First-principles data

r2SCAN+D4 predicts that orthorhombic divanadium carbide has a longitudinal speed of sound of 8.58 km/s, a transverse speed of sound of 4.65 km/s and a Debye temperature of 699 K. In experiments on V2C (phase not stated), the Debye temperature is 490 K (calorimetric, low-temperature specific heat).
PBE predicts that CsLiSO4 in Pnma has a volume of 17.1 Å³/atom. In the lab, it shows a volume of 16.25 Å³/atom (diffraction).
PBE0 gives lithium thiogermanate in No. 62 (r2SCAN-optimized structure) a calculated band gap of 4.35 eV. When it is measured, the band gap is 4.13 eV (orthorhombic).
HSE06+D3 predicts that scacchite (MnCl2) in R-3m (remark: D3 may have made this false) has a volume of 22.1 Å³/atom.
vdW-DF-cx predicts that Ba2YCu4O8 in Cmmm has a bulk modulus of 121 GPa. In the lab, Ba2YCu4O8 (Cmmm) shows a bulk modulus of 112 GPa (124, 301 K, high-pressure x-ray diffraction).
LDA predicts that RbAuI3 in No. 12 has a lattice constant a of 12.954 Å, a lattice constant b of 7.742 Å, a lattice constant c of 8.280 Å and a cell angle β of 118.49 degrees. Experimentally, it has a = 13.447, b = 7.873, c = 8.767 Å (single crystal, 200 K, single-crystal X-ray diffraction, on the paper's own axes).
r2SCAN0 gives orthorhombic palladium diselenide in No. 61 a highest phonon at Γ with LO-TO splitting of 293 cm⁻¹.
B3LYP predicts that BaIn2O4 in No. 14 (r2SCAN-optimized structure) has a calculated least direct gap of 3.03 eV. Measurements on it find a band gap of 2.8 eV (monoclinic, powder, diffuse reflectance).
rVV10 predicts that CuV2S4 in No. 227 has an energy of formation of -0.82 eV/atom.
HSE06+D3 gives 211 MAX phase vanadium aluminum carbide (remark: without LO-TO splitting) a top optical phonon of 753 cm-1.
r2SCAN+rVV10 gives Cr3B4 in No. 71 a cohesive energy of 5.60 eV per atom.
HSEsol predicts that tetragonal lanthanum oxychloride has a calculated band gap of 5.56 eV.
r2SCAN+D4 predicts that spinel cadmium indate in No. 227 has a calculated least direct gap of 1.66 eV.
B3LYP gives Pt2Al3 in No. 164 a volume of 16.4 Å³/atom.
revPBE gives calcium gallate in No. 33 a lattice constant a of 10.508 Å, a lattice constant b of 7.968 Å and a lattice constant c of 9.347 Å. In the lab, CaGa2O4 (Pna21) shows a = 10.189, b = 7.725, c = 9.032 Å (diffraction, on the paper's own axes).
PBEsol predicts that columbite calcium metaniobate has an energy of formation of -2.94 eV/atom. When it is measured, the formation enthalpy is -2664 kJ/mol (powder, 298.15 K).
DD-r2SCANH with spin-orbit coupling predicts that BaHgSe2 in No. 26 (after r2SCAN+rVV10 structural relaxation) has a calculated least direct gap of 1.78 eV. In the lab, it shows a band gap of 1.56 eV (optical diffuse reflectance spectroscopy).
PBE predicts that Li2PbGeS4 in No. 121 has a volume of 21.4 Å³/atom.
PBEsol gives Na7Co2O6 in No. 15 a spin moment of Co of 2.32 μB and a spin moment of O of 0.26 μB.
revTPSS gives gupeiite (triiron silicide) an isotropic shear modulus of 117 GPa, an isotropic Young's modulus of 303 GPa, an isotropic Poisson's ratio of 0.290, an elastic constant C11 of 326 GPa, an elastic constant C12 of 197 GPa and an elastic constant C13 of 197 GPa. When it is measured, the shear modulus is 88 GPa (experimental value quoted from Rausch and Kayser), the Young's modulus is 200 GPa (polycrystal, 293 K, flexural resonance), the C11 is 232 GPa (single crystal, 293 K, ultrasonic) and the C12 is 156 GPa (single crystal, 293 K, ultrasonic).
AM05 predicts that cubic barium fluoride (remark: without LO-TO splitting) has a top optical phonon of 233 cm-1. As measured, it has a highest zone-centre phonon of 240.9 cm⁻¹ (fluorite, single crystal, 300 K, Raman spectroscopy).
rVV10 predicts that α-pentatantalum trisilicide has a volume of 16.2 Å³/atom. Measurements on it find a volume of 15.76 Å³/atom (diffraction).
r2SCAN+D4 gives CsH2PO4 in P21/m an energy of formation of -1.98 eV/atom. In the lab, it shows a formation enthalpy of -374 kcal/mol (298 K).
RPBE gives platinum an isotropic shear modulus of 47.1 GPa, an isotropic Young's modulus of 132 GPa, an isotropic Poisson's ratio of 0.404, an elastic constant C11 of 284 GPa, an elastic constant C12 of 204 GPa and an elastic constant C13 of 204 GPa. Experiment gives it a shear modulus of 61 GPa (fcc), a Young's modulus of 170 GPa (polycrystal, wire), a Poisson's ratio of 0.39 (298 K), a C11 of 347 GPa (fcc) and a C12 of 251 GPa (cubic, single crystal, 298 K).
rVV10 gives HgSb4S8 in No. 15 a lattice constant a of 21.777 Å, a lattice constant b of 4.006 Å, a lattice constant c of 30.891 Å and a cell angle β of 104.96 degrees.
r2SCAN-L predicts that A15 V3Ir has an energy of formation of -0.51 eV/atom.
MACE-MPA-0 (a learned potential that was trained on PBE), at its own relaxed structure and not DFT's gives hexagonal hafnium diboride an energy of formation of -1.03 eV/atom. Measurements on it find a formation enthalpy of -336.6 kJ/mol, or -1.163 eV/atom (hexagonal, 298 K).
DD-RSH-CAM with spin-orbit coupling gives monazite-type lanthanum vanadate (r2SCAN-optimized structure) a calculated band gap of 6.68 eV. When LaVO4 (P21/c) is measured, the optical gap is 3.4 eV (roughly, from a Tauc plot that assumes an indirect gap, at room temperature, by diffuse reflectance, on a polycrystal).
PBE predicts that tricobalt tetrasulfide in No. 227 (remark: in its own antiferromagnetic order) has a net moment of 0.00 μB/atom.
r2SCAN gives Zr2Ag in No. 139 an energy of formation of -0.10 eV/atom.
LAK predicts that Heusler Co2TiGa (remark: in its own antiferromagnetic order) has a net moment of 0.00 μB/atom. As measured, it has a saturation moment per atom of 0.205 μB (L2_1).
PBEsol predicts that monoclinic Li2ZrO3 in C2/c has a volume of 10.0 Å³/atom.